Calculated properties

When monoclinic Sr2Sb2O2S3 (space group C2/m) (+1.2% biaxial strain in the (001) plane) is calculated with DFT (r2SCAN), the mean atomic volume is 22 A^3/atom.
We ran MACE-MPA-0 (machine-learned potential) on BaBiPO6 (space group P312) and found that its mean atomic volume is 15 A^3/atom.
We ran optB88-vdW on tetragonal lithium nickel phosphide LiNi2P2 (space group I4/mmm) (+4.5% biaxial strain in the (001) plane) and found that its mean atomic volume is 14 A^3/atom. In experiments on unstrained LiNi2P2 (I4/mmm), the volume is 13.04 Å³/atom (diffraction).
When KMgAs (space group P4/nmm) is calculated with DFT (LDA), the mean atomic volume is 25 A^3/atom.
We ran SG4 on orthorhombic Cr5Cu intermetallic (space group Cmmm) and found that its mean atomic volume is 11 A^3/atom.
We ran SCAN on hexagonal LaSH (space group P-6m2) and found that its mean atomic volume is 18 A^3/atom.
When monoclinic WPt2Ni2 intermetallic (space group C2/m) is calculated with hybrid DFT (HSE06), the mean atomic volume is 13 A^3/atom.
When rhombohedral copper tin antimonide Cu2SnSb (space group R-3m) is calculated with DFT-PBEsol, the mean atomic volume is 19 A^3/atom.
When trigonal Cu2Ga3 intermetallic (space group P-3m1) is calculated with DFT-PBEsol, the mean atomic volume is 15 A^3/atom.
When rhombohedral Al3InPSb3 (space group R3m) is calculated with AM05, the mean atomic volume is 28 A^3/atom.
When Au2Pd2In (space group C2/m) is calculated with DFT (r2SCAN), the mean atomic volume is 17 A^3/atom.
When LiSrCuCl3F3 (space group P1) is calculated with DFT (r2SCAN) (remark: not the ground state), the mean atomic volume is 17 A^3/atom.